DFT results

ordered Ge₀.₅Si₀.₅O₂ (P2₁), (100) slab, 13.2 Å thick film by GGA-PBE => calculated smallest direct gap 1.060 eV
As1 Au1 Te2 (P3m1), (112̄0) slab, 4.7 Å thick film by GGA-PBEsol => calculated smallest direct gap 0.234 eV
Br1 Cu1 H1 Li1 (R3m) by optB88-vdW => calculated smallest direct gap 2.315 eV
orthorhombic cesium lead bromide (Pnma) by HSE06@PBE => calculated smallest direct gap 3.749 eV
Al1 Ga2 Sb3 (P3m1), (112̄0) slab, 4.4 Å thick film by HSE06@PBE => calculated smallest direct gap 1.871 eV
ordered Ga₀.₇₅Al₀.₂₅P₀.₇₅As₀.₂₅ (R3m) by SCAN => calculated smallest direct gap 1.634 eV
ordered Sn₀.₅Si₀.₅SSe (Pm) by revPBE+D3(BJ) => calculated smallest direct gap 0.784 eV
Sr2MgB2S6 (C2/m), (100) surface, 14.5 Å film by HSE06@PBE => calculated smallest direct gap 2.559 eV
alpha-cristobalite silica by HSE06@PBE => calculated smallest direct gap 7.567 eV [experiment: SiO2 (P42/mnm): optical gap = 8.75 eV (single crystal, 290 K, optical absorption threshold)]
wurtzite indium nitride (P6₃mc), (101̄0) slab, 15.3 Å thick film by HSEsol => calculated smallest direct gap 0.808 eV [experiment: bulk InN (P63mc): band gap = 0.7 eV (300 K, direct)]
S2 Se1 Zn3 (P3m1) by HSE => calculated smallest direct gap 2.807 eV
α-germanium selenide (Pnma) by GLLB-SC => calculated smallest direct gap 1.476 eV [experiment: smallest direct gap = 1.21 eV (orthorhombic layered, 300 K, photoreflectance)]